First-principles data

trigonal Li2Pd2Sn (space group P-3m1) | r2SCAN | magnetic moment: 0.00 μ_B/atom
Cd2CoO4 (space group Fd-3m) | r2SCAN+U | crystal density: 6.52 g/cm^3 | signed distance to the hull of all other phases (positive above): 149 meV atom⁻¹
orthorhombic MgFeInS4 (space group Imma) | r2SCAN | V/N: 20.7 Å^3/atom
hexagonal KNbO3 (space group P63/mmc) | r2SCAN | E_f: -2.67 eV atom⁻¹ [experimental value: KNbO3 (orthorhombic perovskite, Amm2): formation enthalpy -1336 kJ/mol (powder, 298 K, oxide melt solution calorimetry with thermochemical cycle)]
monoclinic NaAg2TaO4 (space group P2/c) | r2SCAN | magnetic moment: 0.00 μ_B/atom
rhombohedral MgZr(BO3)2 (space group R-3) | PBE | calculated electronic band gap: 4.25 eV
orthorhombic RbInSn2Se6 (space group Cmcm) | r2SCAN+rVV10 | magnetic moment: 0.00 μ_B/atom
tetragonal LiCa4As2Te (space group I4/mcm) | PBE | calculated electronic band gap: 0.00 eV
MgIr2 (space group Fd-3m) | r2SCAN | maximum local magnetic moment: 0.24 μ_B | magnetic polarization J: 0.11 T | absolute value of the spin polarization at EF: 5 % | energy advantage of parallel spin alignment over the best alternative arrangement: 7 meV per magnetic atom
triclinic (PHI3)(PO2I2) (space group P1) | optB86b-vdW | magnetic moment: 0.00 μ_B/atom
tetragonal CaRuGe4 (space group I4/mcm) | r2SCAN | calculated electronic band gap: 0.00 eV
monoclinic SrBiO2Cl (space group P21/m) | G0W0 with spin-orbit coupling | calculated electronic band gap: 5.17 eV [experimental value: SrBiO2Cl (Cmcm): band gap 3.5 eV (powder)]
orthorhombic BaCa2Br6 (space group Pbcn) | r2SCAN+rVV10 | crystal density: 3.81 g/cm^3 | signed distance to the hull of all other phases (positive above): 16 meV atom⁻¹ | E_coh: 4.08 eV atom⁻¹
tetragonal Ti4Ta3Os7 (space group P4/mmm) | PBE | crystal density: 15.93 g/cm^3 | signed distance to the hull of all other phases (positive above): 2 meV atom⁻¹ | E_coh: 7.97 eV atom⁻¹ | total density of states (TDOS) at EF: 0.63 per eV per atom
orthorhombic Zn(OH)F (space group Pnma) | r2SCAN+rVV10 | E_f: -1.85 eV atom⁻¹
tetragonal KTa2O4Cl2F (space group I4/mmm) | r2SCAN+rVV10 | E_f: -2.79 eV atom⁻¹
monoclinic LaC4 (space group C2/m) | r2SCAN | crystal density: 4.87 g/cm^3 | signed distance to the hull of all other phases (positive above): -25 meV atom⁻¹ | E_coh: 7.10 eV atom⁻¹ | total density of states (TDOS) at EF: 0.27 per eV per atom
rhombohedral LaBN2 (space group R-3m) | PBE | calculated electronic band gap: 2.80 eV
orthorhombic Ti3B2O (space group Cmmm) | PBE | shear modulus G: 136 GPa | Young's modulus of elasticity: 337 GPa
RbTaS3 (space group P63/mmc) | HSEsol | calculated electronic band gap: 0.00 eV
orthorhombic Li2YNiAl2 (space group Cmcm) | PBE | calculated electronic band gap: 0.00 eV
triclinic LiHCO3·H2O (space group P1) | r2SCAN+rVV10 | crystal density: 1.94 g/cm^3 | signed distance to the hull of all other phases (positive above): 10 meV atom⁻¹ | E_coh: 4.53 eV atom⁻¹
orthorhombic LuTeF (space group Pnma), start: r²SCAN | GW (G₀W₀@r2SCAN) | calculated electronic band gap: 3.21 eV
monoclinic K2VAsO5 (space group Pm) | r2SCAN | crystal density: 2.97 g/cm^3 | E_coh: 4.74 eV atom⁻¹
LaTiO3 (space group R-3c) | PBE | B0: 173 GPa
orthorhombic ScCoSi (space group Pnma) | r2SCAN | crystal density: 5.07 g/cm^3 | signed distance to the hull of all other phases (positive above): -57 meV atom⁻¹ | E_coh: 5.26 eV atom⁻¹ | total density of states (TDOS) at EF: 0.42 per eV per atom
double perovskite LiLa2MoO6 | a test of r2SCAN's magnetic order (no splitting calculated) | mean altermagnetic spin-splitting energy calculated with the HSE06 hybrid functional: 0.000 eV
tetragonal CsZnAs (space group P4/nmm) | r2SCAN+rVV10 | magnetic moment: 0.00 μ_B/atom
orthorhombic CsMgFeF6 (space group Imma) | r2SCAN+U | crystal density: 3.91 g/cm^3 | signed distance to the hull of all other phases (positive above): -20 meV atom⁻¹
rhombohedral ThNF (space group R-3m), gap: G0W0, wavelength: 589, thickness: 500 | an independent-particle absorption spectrum (r2SCAN, shifted to G0W0's gap) | Abbe number Vd: 27.9
CdTe | HSE06's gap, shifted by Allen-Heine-Cardona theory (PBEsol) and a learned potential's expansion (of a structure that only it relaxed) | calculated energy gap (T = 300 K): 1.49 eV [experimental value: band gap 1.5 eV (bulk)]
triclinic TlInSi2Se6 (space group P1), gap: HSE06 | the Bethe-Salpeter equation (on r2SCAN's bands) | lowest singlet exciton binding energy from the Bethe–Salpeter equation: 0.287 eV | energy separation from S1 to the first bright excitonic state: 0.000 meV | splitting between the lowest singlet and the first non-dark singlet: 0.000 meV | ΔEST: 91.6 meV